Calculated properties

[DFT (r2SCAN)] AlNaF4 (Pnma) (remark: without LO-TO splitting): highest Γ-point phonon frequency = 745 cm^-1
[DFT (r2SCAN)] MgLiF3 (R3c) (remark: without LO-TO splitting): highest Γ-point phonon frequency = 484 cm^-1
[r²SCAN+rVV10] KBF4 (F-43m) (remark: without LO-TO splitting): highest Γ-point phonon frequency = 1084 cm^-1
[hybrid DFT (HSE06)] P2O3 (Fdd2) (remark: without LO-TO splitting): highest Γ-point phonon frequency = 1028 cm^-1
[r²SCAN+rVV10] ordered KI1.5Br0.5 (C2/m) (remark: without LO-TO splitting): highest Γ-point phonon frequency = 153 cm^-1
[hybrid DFT (HSE06)] KBiC2O6 (C2/c) (remark: without LO-TO splitting): highest Γ-point phonon frequency = 1526 cm^-1
[DFT (r2SCAN)] BaB2O4 (C2/c) (remark: without LO-TO splitting): highest Γ-point phonon frequency = 1464 cm^-1
[r²SCAN+D4] Ho5O7Cl (R-3m) (remark: without LO-TO splitting): highest Γ-point phonon frequency = 563 cm^-1
[DFT (r2SCAN)] PbRb2F6 (P-3m1) (remark: without LO-TO splitting): highest Γ-point phonon frequency = 510 cm^-1
[DFT (r2SCAN)] ordered Cs1.5K0.5LiGaF6 (P-4m2) (remark: without LO-TO splitting): highest Γ-point phonon frequency = 514 cm^-1
[r²SCAN+rVV10] Li2CdBr4 (Pmn21) (remark: without LO-TO splitting): highest Γ-point phonon frequency = 350 cm^-1
[DFT (r2SCAN)] Na2Sr(CO3)2 (P1) (remark: without LO-TO splitting): highest Γ-point phonon frequency = 1480 cm^-1
[r²SCAN+rVV10] PbSr2Se3 (P-3m1) (remark: without LO-TO splitting): highest Γ-point phonon frequency = 185 cm^-1
[r²SCAN+D4] CdCl2 (R-3m) (remark: without LO-TO splitting): highest Γ-point phonon frequency = 230 cm^-1
[r²SCAN+rVV10] Zr2Te4O11Cl2 (P-1) (remark: without LO-TO splitting): highest Γ-point phonon frequency = 927 cm^-1
[hybrid DFT (HSE06)] RaLiF3 (P4/nmm) (remark: without LO-TO splitting): highest Γ-point phonon frequency = 551 cm^-1
[DFT (r2SCAN)] K2PdC2 (P-3m1) (remark: without LO-TO splitting): highest Γ-point phonon frequency = 1868 cm^-1; vs expt.: highest zone-centre phonon 1850 cm⁻¹ (powder, Raman)
[DFT (r2SCAN)] BaSbO3 (Fm-3m) (remark: without LO-TO splitting): highest Γ-point phonon frequency = 611 cm^-1; vs expt.: highest zone-centre phonon 672 cm⁻¹ (breathing-distorted cubic perovskite, powder, Raman scattering)
[DFT (r2SCAN)] ordered K0.5Na2.5TeF (P4/mmm) (remark: without LO-TO splitting): highest Γ-point phonon frequency = 313 cm^-1
[r²SCAN+rVV10] Pb2Ti3O8 (C2/m) (remark: without LO-TO splitting): highest Γ-point phonon frequency = 684 cm^-1
[DFT (r2SCAN)] ScHgKTe3 (Cmcm) (remark: without LO-TO splitting): highest Γ-point phonon frequency = 219 cm^-1
[DFT (r2SCAN)] MoBiK5O4 (P2_1) (remark: without LO-TO splitting): highest Γ-point phonon frequency = 920 cm^-1
[r²SCAN+rVV10] HfLu2K2O6 (C2/m) (remark: without LO-TO splitting): highest Γ-point phonon frequency = 603 cm^-1
[DFT (r2SCAN)] KLuF4 (Cmcm) (remark: without LO-TO splitting): highest Γ-point phonon frequency = 546 cm^-1
[r²SCAN+rVV10] HgTl2GeTe4 (I-42m) (remark: without LO-TO splitting): highest Γ-point phonon frequency = 216 cm^-1
[DFT (r2SCAN)] CsGeF3 (P2_1/m) (remark: without LO-TO splitting): highest Γ-point phonon frequency = 564 cm^-1
[DFT (r2SCAN)] ZrLi2Rb2Te4 (C2/m) (remark: without LO-TO splitting): highest Γ-point phonon frequency = 360 cm^-1
[hybrid DFT (HSE06)] K2S2O8 (P-1) (remark: without LO-TO splitting): highest Γ-point phonon frequency = 1316 cm^-1
[DFT (r2SCAN)] Y2Ti3MoO12 (P21/c) (remark: without LO-TO splitting): highest Γ-point phonon frequency = 887 cm^-1
[hybrid DFT (HSE06)] KTaB2O6 (R-3) (remark: without LO-TO splitting): highest Γ-point phonon frequency = 1256 cm^-1
[r²SCAN+rVV10] CaLiAs (Pnma) (remark: without LO-TO splitting): highest Γ-point phonon frequency = 395 cm^-1
[DFT (r2SCAN)] CaMg2SbN (P4/mmm) (remark: without LO-TO splitting): highest Γ-point phonon frequency = 406 cm^-1